Computed values

## MnAu₄Al₂ (No. 139)
DFT-r2SCAN results
resistivity times mean free path along worst axis: 13.9 ×10⁻¹⁶ Ω m²

## RbK₂Tl₂Cl₅ (No. 71)
r2SCAN+rVV10 results
calculated band gap: 3.75 eV

## NaAlSi (P4/nmm)
DFT-HSE06 results
calculated band gap: 0.00 eV
observed: band gap 0 eV (a metal, no gap)

## Ca2Ni4GeSi (P-3m1)
DFT-r2SCAN results
remark: metallic, and in good metals electrons carry most of the heat
bulk over shear modulus: 2.02
longitudinal sound speed: 5.30 km/s
transverse sound speed: 2.90 km/s
mean sound speed: 3.23 km/s
Debye temperature: 374 K
minimum lattice thermal conductivity: 0.93 W/(m K)

## Y₈C₃NSe₃ (No. 166)
DFT-r2SCAN results
permittivity at 633 nm (ε1): 7.4
permittivity at 633 nm (ε2): 6.9

## Ti3O5F (P-1)
r2SCAN+U results
hole mass (at 2° from [01−1]): 2.3 m_e
hole mass (at 17° from [011]): 4.7 m_e

## ordered In₀.₂₅Ga₀.₇₅ (No. 63)
DFT-r2SCAN results
volume: 20.4 Å³/atom

## Sr₅Pd₂Sn (No. 140)
DFT-r2SCAN results
net spin moment (with spin-orbit coupling): 0.11 μB per formula unit

## K₃Al₂Sb₃ (No. 63)
r2SCAN+SOC results
valence spin splitting: 0.00 meV
valence spin splitting coefficient α: 0.00 eV Å
conduction spin splitting: 0.00 meV
conduction spin splitting coefficient α: 0.00 eV Å

## C₁₃H₁₄MnNO₃ (No. 5)
r2SCAN+rVV10 results
formation energy: -0.22 eV/atom

## CsCeTe4 (P4/nbm)
r2SCAN+rVV10 results
formation energy: -1.15 eV/atom

## Fr₂TcCl₆ (No. 225)
r2SCAN+rVV10 results
highest NQR line (Cl): 14.5 MHz

## SrCdTi₂O₆ (No. 15)
DFT-r2SCAN results
hole mass (at 7° from the normal to the bc plane): 1.8 m_e
hole mass (along b): 3.9 m_e
hole mass (at 7° from c): 5.8 m_e

## Ni₃Zn (No. 221)
DFT-r2SCAN results
mean Bader charge (Ni): -0.11 e
mean Bader charge (Zn): 0.32 e

## HgZnSe2 (Pmn21)
r2SCAN+rVV10 shifted to the HSE06 gap results
refractive index at long wavelengths: 2.81
electronic permittivity: 7.90
refractive index at 589 nm: 2.92
birefringence at long wavelengths: 0.099
birefringence at 589 nm: 0.165
onset of direct absorption at 1 per μm: 0.94 eV

## Bi₃O₄F (No. 5)
DFT-r2SCAN results
mean Bader basin volume (Bi): 21.1 Å³
mean Bader basin volume (O): 15.0 Å³
mean Bader basin volume (F): 17.6 Å³